{"formula": "Ca₄Zr₃O₁₀", "sg": "#139", "xc": "mBEEF", "CBM effective mass [m_0]": 0.58}
{"formula": "Fe3GeO4", "sg": "I-42m", "case": "at 1.5 GPa", "xc": "HSE06", "remark": "not the ground state", "theoretical E_gap [eV]": 0.0}
{"formula": "TiSe₂", "sg": "#186", "xc": "N12", "theoretical E_gap [eV]": 0.0, "observed": "TiSe2 (1T, normal state (1x1x1), P-3m1): band gap = 0.07 eV (300 K, earlier equilibrium experiments)"}
{"formula": "Pd5AuAgIn5", "sg": "Cm", "case": "+1% biaxial strain in the (100) plane, other dimensions held", "xc": "r2SCAN", "theoretical E_gap [eV]": 0.0}
{"formula": "ordered PbS₀.₂₅Te₀.₇₅", "sg": "#166", "case": "-1.5% biaxial strain in the (0001) plane", "xc": "PET-MAD-S 1.6 (machine-learned potential)", "volume per atom [Å^3/atom]": 32}
{"formula": "CaCu₄SbAs", "sg": "#65", "xc": "r2SCAN", "longest Cu–neighbour distance in the first coordination sphere [Å]": 2.911}
{"formula": "alpha-Sr₂VO₄", "case": "+0.75% biaxial strain in the (001) plane", "xc": "mBEEF", "DOS near E_F (about ±0.2 eV) [states/eV per atom]": 0.335, "near-E_F spin polarization [%]": 99.91, "maximum spin magnetic moment on a single atom [Bohr magnetons]": 1.055}
{"formula": "Ni₃Pt₅Si₄", "sg": "#5", "xc": "LDA", "DOS near E_F (about ±0.4 eV) [states/eV per atom]": 0.388}
{"formula": "Cd₂ZnGe₂O₇", "sg": "#113", "xc": "r2SCAN", "CBM effective mass [m_0]": 0.26}
{"formula": "Pd₃SeS₅", "sg": "#146", "xc": "PBEsol+DMFT", "theoretical E_gap [eV]": 0.0}
{"formula": "La₂Fe₂O₃S₂", "sg": "#139", "case": "+2.4% uniaxial strain along [110]", "xc": "PBEsol", "volume per atom [Å^3/atom]": 16}
{"formula": "C₂HgN₂", "sg": "#122", "case": "at 4 GPa", "xc": "r²SCAN+D3(BJ)", "volume per atom [Å^3/atom]": 17, "observed": "C2HgN2 (I-42d) at ambient pressure: volume = 20.90 Å³/atom (diffraction)"}